{"formula": "GaAsO3", "sg": "R3m", "xc": "HSE06+BSE", "refractive index at 589 nm with excitons": 2.108}
{"formula": "RbKCaSnO4", "sg": "P2/m", "case": "+3% biaxial strain in the (001) plane, other dimensions held", "xc": "DFT-r2SCAN", "remark": "without LO-TO splitting", "top optical phonon [cm-1]": 508}
{"formula": "IrLiRb2I6", "sg": "P-3m1", "case": "at p = 4 GPa", "xc": "DFT-HSE06", "change in volume [%]": -21.07}
{"formula": "Pb3MgS3Se", "sg": "R3m", "xc": "DFT-r2SCAN", "remark": "without LO-TO splitting", "top optical phonon [cm-1]": 274}
{"formula": "trigonal BaSi2", "xc": "DFT-PBEsol", "bulk modulus [GPa]": 58, "measured": "BaSi2 (Pnma): bulk modulus 27.94 GPa (powder, high-pressure X-ray diffraction)"}
{"formula": "SrSiAs2", "sg": "I-42d", "xc": "PET-MAD-S 1.6+D3(BJ) (machine-learned potential)", "elastic constant C44 [GPa]": 22.95, "Poisson's ratio (Hill average)": 0.322, "longitudinal speed of sound in a polycrystal [km/s]": 4.272, "transverse speed of sound in a polycrystal [km/s]": 2.191, "elastic Debye temperature [K]": 250.3}
{"formula": "As2ZrO5", "sg": "Cmc21", "xc": "DFT-r2SCAN", "static permittivity": 10.4}
{"formula": "SnLa2MgO6", "sg": "R-3", "xc": "DFT-r2SCAN", "calculated smallest direct gap [eV]": 5.115}
{"formula": "SnMgTe2", "sg": "R-3m", "case": "at p = 2 GPa", "xc": "DFT (LDA)", "density of states within about 0.2 eV of the Fermi level [states/eV per atom]": 0.047}
{"formula": "BiIn2SbS2", "sg": "Cm", "case": "uniaxial [010] strain of -3%, laterally clamped", "xc": "r²SCAN+D3(BJ)", "lowest optical phonon at the zone centre (negative if imaginary) [cm⁻¹]": 44.17}
{"formula": "CdZnS2", "sg": "R3m", "xc": "DFT-r2SCAN", "lowest optical phonon at the zone centre (negative if imaginary) [cm⁻¹]": 34.11, "lattice thermal conductivity across the c axis at 300 K [W/(m K)]": 7.818}
{"formula": "IrRu2Si3", "sg": "P4/mmm", "xc": "DFT-PBEsol", "lowest optical phonon at the zone centre (negative if imaginary) [cm⁻¹]": 84.69}